Simulation summary

compound	space group	system	method	result	expt.
epsilon-Ti2N	P42/mnm	-	HSE06, intrinsic part, bands filled at 300 K	spin-Hall conductivity (SHC) at the HSE06 level -110 ħ/e S/cm; HSE06 intrinsic SHC for a spin current polarized along its flow direction 27 ħ/e S/cm	-
tetragonal Li2ZnSiTe4	#121	-	DFT-HSE06	calculated energy gap 1.84 eV	-
monoclinic CdSnAsP	#9	(11-1)-oriented surface	DFT-r2SCAN	surface energy σ 0.68 J/m²	-
rock-salt BaTe	Fm-3m	-	DFT-r2SCAN	a-axis lattice thermal conductivity at room temperature (r2SCAN, phonon BTE) 8.32 W/mK; b-axis κ_l at room temperature obtained by solving the BTE with the r²SCAN functional 8.32 W/mK; κ_L,c(300 K) from DFT (r2SCAN) + phonon BTE 8.32 W/mK; Λ at κ_cum/κ_L = 0.5 (r2SCAN phonon BTE, 300 K) 38.0 nm; Tr(κ_L)/3 of the isotopically pure material at room temperature (BTE, r2SCAN functional) 8.54 W/mK; four-phonon contribution to the total scattering rate of heat-carrying phonons at room temperature (BTE, r2SCAN) 21.9 %	-
WZ gallium arsenide	-	-	r²SCAN+rVV10 with the gap of HSE06, with independent particles	maximum principal index of refraction at λ = 1550 nm 3.28	-
hexagonal intermetallic NdPtIn	#189	-	r²SCAN, with independent particles	optical constant k of the film at 193 nm 1.83; thin-film refractive index (n) at λ = 193 nm 1.22	-
monoclinic Sr2SiS4	#11	-	r²SCAN+rVV10	calculated minimum direct band gap 3.49 eV	optical gap = 4.35 eV (roughly, the onset of absorption, at an unstated temperature, by diffuse reflectance, on a powder)
orthorhombic intermetallic NaBa3In	#63	-	r²SCAN+rVV10, from the Fermi surface	mean plasma energy ħω_p 1.35 eV	-
orthorhombic palladium phosphide sulfide	#60	-	HSE06, on the structure from r²SCAN+rVV10, of the electrons alone, at long wavelengths	optical birefringence from the HSE06 hybrid functional 0.879; HSE06 refractive index 3.215	-
NbMo3	Immm	(110) surface	DFT-r2SCAN	surface energy σ 3.10 J/m²	-
monoclinic barium niobium nitride (Ba2NbN3)	#15	-	DFT-r2SCAN	max. principal κ_L (300 K, BTE, r2SCAN) 2.27 W/mK	-
rhombohedral bismuth indium selenide (BiInSe3)	#160	-	G₀W₀@r²SCAN (with r²SCAN's spin-orbit coupling added)	smallest direct bandgap in single-shot GW (G₀W₀) with spin–orbit effects 0.81 eV; calculated minimum direct gap minus fundamental gap from G0W0 with spin-orbit coupling 0.06 eV	-
orthorhombic silver cadmium aluminum selenide (AgCd2AlSe4)	#31	-	DFT-r2SCAN	calculated energy gap 1.41 eV	-
tetragonal intermetallic MnFe2Co3	#123	-	DFT-r2SCAN	largest local moment 3.34 Bohr magnetons; spontaneous magnetization 2.36 T; absolute DOS spin polarization at E_F 78 %; E(lowest non-FM order) − E(FM) 183 meV per magnetic atom	-
Mg4Te3S	P-4m2	-	a fit to the RPA's screening (on r²SCAN's bands)	inverse screening length μ 1.11 Å⁻¹	-
monoclinic intermetallic Ag5Au4Zn2	#10	(100)-oriented surface	DFT-r2SCAN	work function φ 4.45 eV	-
rhombohedral ZrSiO3	#148	-	phonons at Γ and the response to a field (r²SCAN+U+rVV10)	low-frequency dielectric constant used as input to AMSET 13.1; polar phonon effective energy ħω_eff 77 meV	-
rhombohedral LuSc(BO3)2	#148	-	DFT-r2SCAN	formation enthalpy -3.30 eV per atom	-
tetragonal mercury beryllium selenide (Hg3BeSe4)	#121	-	HSE06 with independent particles	HSE06 high-frequency dielectric constant in the independent-particle approximation 7.79; HSE06 absorption coefficient at 193 nm 100.46 per μm	-
rhombohedral zinc gallium oxide (Zn2Ga2O5)	#160	-	DFT-r2SCAN	atomic volume 10.9 Å³/atom	-
Hf3GaC	Cmcm	-	the bands' velocities (r²SCAN, with PBEsol's spin-orbit correction)	ω_p (r2SCAN + SOC correction, if any) 4.18 eV	-
Hg4ZnS5	R3m	-	DFT-r2SCAN	bulk elastic modulus 61 GPa	-
Ga2As2Te5	P-3m1	(0001) surface	r²SCAN+rVV10	surface energy σ 0.03 J/m²	-
orthorhombic lanthanum zirconium sulfide (La2ZrS5)	#62	-	DFT-r2SCAN	density ρ 4.95 g/cm3; signed distance to the hull of all other phases (positive above) -52 meV per atom; energy of cohesion 5.84 eV per atom	density = 5.065 g/cm³ (X-ray)